HSE06 hybrid DFT gives SnB2TiO6 in R-3 (remark: without LO-TO splitting) a highest Γ-point phonon frequency of 1244 cm^-1.
DFT (PBEsol) gives CsRbTeF6 in P3 (remark: without LO-TO splitting) a highest Γ-point phonon frequency of 505 cm^-1.
MACE-MPA-0 (machine-learned potential) gives Au3In in Pmmn (remark: without LO-TO splitting) a highest Γ-point phonon frequency of 125 cm^-1.
PET-MAD-S 1.6 (machine-learned potential) predicts that Ta3RuN4 in P-6m2 (remark: without LO-TO splitting) has a highest Γ-point phonon frequency of 796 cm^-1.
DFT (PBEsol) predicts that TaB in Cmcm (remark: without LO-TO splitting) has a highest Γ-point phonon frequency of 613 cm^-1.
DFT (PBEsol) gives VGa in Cmcm (in the TaGa lattice) (remark: without LO-TO splitting) a highest Γ-point phonon frequency of 262 cm^-1.
r2SCAN meta-GGA predicts that La2Rh4ZnGe3 in P-4m2 (remark: without LO-TO splitting) has a highest Γ-point phonon frequency of 247 cm^-1.
r2SCAN meta-GGA gives ZnSnF6 in R-3 (biaxial ε∥ = -3%, (0001) plane) (remark: without LO-TO splitting) a highest Γ-point phonon frequency of 613 cm^-1.
PET-OMat-S (machine-learned potential) predicts that Cu2HfTe3 in P2_1/m (remark: without LO-TO splitting) has a highest Γ-point phonon frequency of 197 cm^-1.
DFT (PBEsol) predicts that Ga3AlN3As in Pm (biaxial ε∥ = +2.4%, (001) plane) (remark: without LO-TO splitting) has a highest Γ-point phonon frequency of 585 cm^-1.
r2SCAN meta-GGA predicts that Ga3AlP2Sb2 in R3m (uniaxial [11-20] strain of +2.4%) (remark: without LO-TO splitting) has a highest Γ-point phonon frequency of 430 cm^-1.
r2SCAN+D3(BJ) gives F in I4/m (at 1 GPa) (remark: without LO-TO splitting) a highest Γ-point phonon frequency of 1029 cm^-1.
DFT (PBEsol) predicts that Au3Ag2 in C2/m (biaxial ε∥ = +1.2%, (001) plane) (remark: without LO-TO splitting) has a highest Γ-point phonon frequency of 155 cm^-1.
HSE06 hybrid DFT gives chalcopyrite ZnSnAs2 (remark: without LO-TO splitting) a highest Γ-point phonon frequency of 236 cm^-1.
DFT (PBEsol) gives Ti2SiGeO8 in I-4m2 (in the Hf2SiGeO8 lattice) (remark: without LO-TO splitting) a highest Γ-point phonon frequency of 874 cm^-1.
DFT-LDA gives diamond (C) (uniaxial [111] strain of +2.4%) (remark: without LO-TO splitting) a highest Γ-point phonon frequency of 1315 cm^-1. Experiment gives unstrained C (diamond, Fd-3m) a highest zone-centre phonon of 1332 cm⁻¹ (single crystal, T2g, Raman).
r2SCAN meta-GGA predicts that LuNiSiN in P4/nmm (remark: without LO-TO splitting) has a highest Γ-point phonon frequency of 857 cm^-1.
PET-MAD-S 1.6 (machine-learned potential) predicts that GaTaO4 in Cmmm (remark: without LO-TO splitting) has a highest Γ-point phonon frequency of 824 cm^-1.
DFT (PBEsol) gives Hg5SeTe4 in Imm2 (remark: without LO-TO splitting) a highest Γ-point phonon frequency of 160 cm^-1.
GFN1-xTB (tight binding) predicts that CdGa2O4 spinel (remark: without LO-TO splitting) has a highest Γ-point phonon frequency of 521 cm^-1.
r2SCAN meta-GGA gives Ti2ZnN MAX phase (biaxial ε∥ = -1%, (0001) plane) (remark: without LO-TO splitting) a highest Γ-point phonon frequency of 626 cm^-1.
r2SCAN meta-GGA predicts that TaRh2B4 in Immm (uniaxial [001] strain of +0.75%) (remark: without LO-TO splitting) has a highest Γ-point phonon frequency of 735 cm^-1.
r2SCAN+rVV10 gives α-MoTe2 (uniaxial [0001] strain of +2%) (remark: without LO-TO splitting) a highest Γ-point phonon frequency of 293 cm^-1. Experiment gives unstrained MoTe2 (P63/mmc) a highest zone-centre phonon of 290 cm⁻¹ (micro-Raman).
rVV10 gives LuHAt2 in P6_3/mmc (pressure: 4 GPa) (remark: without LO-TO splitting) a highest Γ-point phonon frequency of 897 cm^-1.
PET-OMat-S (machine-learned potential) predicts that AuHg2GaS4 in I-42m (remark: without LO-TO splitting) has a highest Γ-point phonon frequency of 302 cm^-1.
r2SCAN meta-GGA predicts that Fr2CdH4 in I4/mmm (in the Fr2MgH4 lattice) (remark: without LO-TO splitting) has a highest Γ-point phonon frequency of 1058 cm^-1.
HSE06 hybrid DFT predicts that Rb2CsKAg4Se4 in C2/m (remark: without LO-TO splitting) has a highest Γ-point phonon frequency of 169 cm^-1.
GFN1-xTB (tight binding) gives SiGe4C in P3m1 (uniaxial [1-100] strain of +2.25%) (remark: without LO-TO splitting) a highest Γ-point phonon frequency of 536 cm^-1.
DFT (PBEsol) gives Pb4CdSTe4 in R3m (+2.4% [11-20]/[1-100] shear strain) (remark: without LO-TO splitting) a highest Γ-point phonon frequency of 188 cm^-1.
HSE06 hybrid DFT predicts that PtCoO2 in R-3m (+2.4% biaxial strain in the (0001) plane, other dimensions held) (remark: without LO-TO splitting) has a highest Γ-point phonon frequency of 744 cm^-1. Measurements on unstrained PtCoO2 (delafossite, R-3m) find a highest zone-centre phonon of 728 cm⁻¹ (A1g, highest of Raman-active modes only, Raman scattering).
PET-OMat-S+D3(BJ) (machine-learned potential) predicts that β-InSe (uniaxial [1-100] strain of +2%) (remark: without LO-TO splitting) has a highest Γ-point phonon frequency of 219 cm^-1. Measurements on unstrained InSe (P63/mmc) find a highest zone-centre phonon of 227 cm⁻¹ (micro-Raman at room temperature).
PET-OMAD-S+D3(BJ) (machine-learned potential) predicts that WMo3S8 in P-6m2 (+3.38% [1-100]/[0001] shear strain) (remark: without LO-TO splitting) has a highest Γ-point phonon frequency of 470 cm^-1.